Computed values

When InAl2PAs2 in I-4m2, tetragonal is calculated with GGA-PBEsol, the C13 is 54.80 GPa, the C33 is 99.54 GPa, the C44 is 45.97 GPa, the Poisson's ratio (Voigt–Reuss–Hill average) is 0.284, the Vickers hardness (empirical model) is 5.398 GPa and the polycrystalline longitudinal sound velocity is 5.382 km/s.
When B2 CoAl in Pm-3m is calculated with r²SCAN, the formation enthalpy is -0.55 eV atom⁻¹. When it is measured, the formation enthalpy is -108 kJ/mol (give or take 0.03, by calorimetry, though another measurement gave -0.694 eV).